Simulation summary

Fe4Ir4La3B6 (space group Fmm2, orthorhombic) | GGA-PBEsol | V/N: 12.8 Å³ per atom
HgGaSeTe (space group P4/mmm) | vdW-DF-C09 | DOS within ~0.2 eV of E_F: 0.386 states/eV per atom | average v_F: 7.951 10⁵ m/s
nitratine (NaNO3) (space group R-3c, rhombohedral), biaxially strained by -0.75% in the (0001) plane | SevenNet-l3i5+D3(BJ) (machine-learned potential) | strain energy: 0.283 meV per atom | average in-plane stress (σ_xx + σ_yy)/2 (tensile > 0): -0.485 GPa
villiaumite (NaF) | GGA-PBEsol | cell length a: 4.621 Å | crystal density: 2.826 g/cm³ | mean distance to the closest neighbouring atom: 2.311 Å; vs measured: a = 4.6 Å (NaCl type, derived from density with Avogadro number 6.2e23, from measured density), density = 2.8 g/cm³ (villiaumite, from specific gravity)
Sn2GeSi (space group C2/m), +3% biaxial strain in the (100) plane | LDA | calculated band-gap energy: 0.00 eV
Co3RhAl4 (space group Im-3m) | PET-OMat-S (machine-learned potential) | shear modulus (VRH average): 91.77 GPa | aggregate Young's modulus Y (VRH): 234.6 GPa | elastic constant C11: 250.0 GPa | elastic constant C12: 139.5 GPa | elastic constant C44: 128.9 GPa | Poisson's ratio (Voigt–Reuss–Hill average): 0.278
Ge5SSe2Te2 (space group Cm, monoclinic), biaxially strained by -4.5% in the (001) plane | LDA | calculated band-gap energy: 0.00 eV
Nb (space group Im-3m), -1.5% biaxial strain in the (001) plane | PET-OMAD-S (machine-learned potential) | V/N: 17.3 Å³ per atom; vs measured: unstrained Nb (Im-3m): volume = 18.56 Å³/atom (diffraction)
ZnO (space group P4/mmm, tetragonal) | LDA | V/N: 13.4 Å³ per atom; vs measured: ZnO (P63mc): volume = 11.80 Å³/atom (diffraction)
PdCo3Na2O6 (space group C2/m, monoclinic) | PBE+U | V/N: 14.5 Å³ per atom
SnHfCa2O6 (space group P4/mmm, tetragonal) | GGA-PBEsol (remark: doubtful) | hole conductivity effective mass (directional harmonic mean): 1.323 m_0
HfSi3O8 (space group C2, monoclinic), uniaxial [001] strain of +1.6%, laterally clamped | WC | calculated minimum vertical band gap: 5.522 eV
ThAsTe (space group P4/nmm, tetragonal) | r²SCAN | DOS within ~0.2 eV of E_F: 0.256 states/eV per atom | shear modulus (VRH average): 37.96 GPa | aggregate Young's modulus Y (VRH): 97.92 GPa | elastic constant C11: 122.5 GPa | elastic constant C12: 53.71 GPa | elastic constant C13: 57.95 GPa
AlGaCo2 (space group P4/mmm, tetragonal) | WC | DOS within ~0.2 eV of E_F: 0.518 states/eV per atom | average v_F: 2.572 10⁵ m/s
SiGe (space group R-3m, rhombohedral) | GFN1-xTB (tight binding) (remark: without LO-TO splitting) | highest phonon wavenumber at q = 0 (without LO–TO splitting): 389 cm^-1; vs measured: Si0.5Ge0.5 (diamond-type random alloy, Fd-3m): highest zone-centre phonon = 490 cm⁻¹ (film, 300 K, Raman scattering)
PtNi (space group R-3m, rhombohedral), with the lattice vectors of NiFe | GGA-PBE | mean distance to the closest neighbouring atom: 2.517 Å | mean bond length between the Pt site and its 12 nearest neighbours: 2.521 Å
Sn5Ge5Si2 (space group Cm, monoclinic) | PET-OMat-S (machine-learned potential) | formation energy from the elements: 0.08 eV per atom
Nb2Ti2CN3 (space group Pmmm, orthorhombic), uniaxial [010] strain of +1%, laterally clamped | optB88-vdW | DOS within ~0.2 eV of E_F: 0.409 states/eV per atom
ZnSe (space group P63mc, hexagonal), with the lattice vectors of ZnS | HSE06@PBE | calculated minimum vertical band gap: 2.946 eV; vs measured: unstrained ZnSe (wurtzite, P63mc): band gap = 2.8 eV (0 K, direct)
CuGaSeTe (space group Cc) | HSE06 | calculated band-gap energy: 1.30 eV; vs measured: CuGaSeTe (I-42d): band gap = 1.5 eV (film, optical transmittance and reflectance)
alpha-PbO (space group P4/nmm, tetragonal) | LDA | V/N: 18.8 Å³ per atom; vs measured: volume = 19.88 Å³/atom (300 K, diffraction)
AlGaSb2 (space group P-4m2, tetragonal), (001) in-plane biaxial strain of -3%, no out-of-plane cell relaxation | PET-OMAD-S (machine-learned potential) | strain energy: 19.44 meV per atom | average in-plane stress (σ_xx + σ_yy)/2 (tensile > 0): -3.821 GPa
Al2CuNi (space group Cmmm, orthorhombic) | LDA | minimum optical phonon frequency ω_min at the Γ point (imaginary modes negative): 73.53 cm^-1
V8CN (space group P4/mmm), at 6 GPa | GGA-PBE | calculated band-gap energy: 0.00 eV